Simulation summary

According to HSE06, Ag1 S2 Y1 in Amm2, No. 38 has a calculated band-gap energy of 2.55 eV.

At the HSE06 level, Cu1 O3 Sn2 in P2₁/m, No. 11 shows a net spin moment of 0.16 Bohr magnetons per atom.

According to PBEsol, Lu1 Pd4 in I4/m, No. 87 has an elastic stiffness constant C33 of 205.6 GPa, an elastic stiffness constant C44 of 71.91 GPa, an isotropic Poisson ratio (VRH) of 0.351, a longitudinal sound speed in the polycrystalline material of 4.311 km s⁻¹, a polycrystalline transverse sound velocity of 2.065 km s⁻¹ and a Debye temperature derived from elastic moduli of 274.1 K.

According to HSE06, Bi1 Nb1 O4 in C2/c, No. 15 (-1.5% (010) biaxial strain) has a volume of 12.9 Å³ per atom. In experiments on unstrained Bi1 Nb1 O4 (P-1), the volume is 13.55 Å³/atom (diffraction).

According to rev-vdW-DF2, Al2TeS4 in C2/m (on the lattice of In2TeS4) has a Hill shear modulus of 10.55 GPa, a Young's modulus (Voigt–Reuss–Hill average) of 23.12 GPa and an isotropic Poisson ratio (VRH) of 0.095.

At the r2SCAN level, B1 Ga3 N2 P2 in P3m1, No. 156 shows a volume of 14.2 Å³ per atom.

At the r2SCAN level, Al2 Ga1 In3 N6 in Pm, No. 6 (Pm-ordered, unlike-pair fraction 50%) shows a calculated band-gap energy of 1.16 eV.

According to PET-OMat-S (machine-learned potential), La2Ir3CuAl4 in P-4m2 (remark: without LO-TO splitting) has an ω_max(Γ) of 332 cm-1.

According to LDA+SOC, Fe2 Mg1 Mn1 N1 in P4/mmm, No. 123 has an average DOS within approximately ±0.2 eV of the Fermi level of 0.970 states/eV per atom, a maximum local spin moment of 1.392 μB and a largest magnitude of the atomic orbital moment μL of 0.037 μB.

At the PET-OMat-S (machine-learned potential) level, Fe2 Na1 Sb2 in I4/mmm, No. 139 shows an elastic stiffness constant C44 of 7.86 GPa and an isotropic Poisson ratio (VRH) of 0.350.

According to PBEsol, BaSrAgAs in F-43m (remark: without LO-TO splitting) has an ω_max(Γ) of 108 cm-1.

According to HSE06, Mg1 Se6 Zn5 in R3, No. 146 has a calculated smallest direct gap of 2.612 eV.

At the vdW-DF3-opt2 level, rock-salt InN in Fm-3m, No. 225 (at a pressure of 1 GPa) shows an incompressibility of 169 GPa. Experimentally, InN (rock-salt, Fm-3m) has a bulk modulus of 163 GPa (high-pressure phase, zero-pressure value, energy-dispersive XRD).

At the r2SCAN level, HfAu5Zn4 in P4/mmm (-2% biaxial strain in the (001) plane) shows an average DOS within approximately ±0.2 eV of the Fermi level of 0.361 states/eV per atom and an average in-plane stress (tensile positive) of -2.012 GPa.

At the PBEsol level, Si3 V2 Zr2 in C2/m, No. 12 shows a ΔHf of -0.58 eV atom⁻¹.

At the PET-OMat-S+D3(BJ) (machine-learned potential) level, C₈H₆F₃NO in P-1, No. 2 shows a lowest ω_opt(Γ) (< 0 if imaginary) of 47.59 cm-1.

At the HSE06 level, Cu3 Ti2 in I4/mmm, No. 139 (under +2.25% shear between [001] and [100]) (remark: doubtful) shows an elastic strain energy of 1.645 meV atom⁻¹ and a shear stress of 1.646 GPa.

At the MS-PBEl level, Cs1 I3 Ti1 in P6₃/mmc, No. 194 (+2% (10-10) biaxial strain) shows a net spin moment of 0.40 Bohr magnetons per atom.

At the r2SCAN level, Be2 P3 Sb1 Si2 in C2, No. 5 (with the lattice vectors of Be₂Si₂P₃As) shows a Debye temperature derived from elastic moduli of 579.8 K.

At the vdW-DF3-opt1 level, Au2 Ge1 La1 Sb1 in P4/nmm, No. 129 shows a volume of 22.9 Å³ per atom.

At the GFN1-xTB (tight binding) level, Nb1 S2 in R-3m, No. 166 (+1.2% (0001) biaxial strain) shows an average DOS within approximately ±0.2 eV of the Fermi level of 1.141 states/eV per atom, a Fermi-surface average of vF of 1.795 10⁵ m/s, an elastic strain energy of 1.758 meV atom⁻¹ and an average in-plane stress (tensile positive) of 1.038 GPa.

According to WC, As5 B3 In4 N2 in R3m, No. 160 has an average DOS within approximately ±0.4 eV of the Fermi level of 0.284 states/eV per atom.

At the PET-MAD-S 1.6 (machine-learned potential) level, Al1 Ga1 Se2 in I4/mcm, No. 140 (remark: without LO-TO splitting) shows an ω_max(Γ) of 420 cm-1.

According to HSE06, O6 Pb2 Sn1 Ti1 in R3m, No. 160 has a calculated smallest direct gap of 3.825 eV.

According to r2SCAN, Cd1 Pb4 Te5 in Immm, No. 71 has a calculated smallest direct gap of 1.218 eV.

According to HSE06, Al3 O14 Sb1 Si2 Sr3 in P321, No. 150 (-1.5% (0001) biaxial strain) has a relative change in the (0001) interplanar spacing of 1.087 %.

At the MACE-MPA-0 (machine-learned potential) level, O6 Os2 Sr1 in P6₃/mcm, No. 193 shows an elastic stiffness constant C44 of 19.42 GPa, an isotropic Poisson ratio (VRH) of 0.342, a longitudinal sound speed in the polycrystalline material of 4.185 km s⁻¹, a polycrystalline transverse sound velocity of 2.050 km s⁻¹ and a Debye temperature derived from elastic moduli of 278.8 K.

According to mBEEF, Y4CGa2 in I4/mmm has a volume of 24.1 Å³ per atom.

At the DD-PBE0 level, Ca1 Cl4 K2 in I4/mmm, No. 139 shows a calculated smallest direct gap of 8.232 eV.

According to HSE06, Sc2CuAgO4 in P-6m2 has a volume of 13.4 Å³ per atom.

At the r2SCAN level, WTi3O8 in Immm shows a ΔHf of -3.01 eV atom⁻¹.

At the SevenNet-0 (machine-learned potential) level, Fe1 Nb1 O6 Sr2 in C2/m, No. 12 (uniaxial strain ε = +2.4% along [010]) (remark: not the ground state) shows a volume of 13.1 Å³ per atom.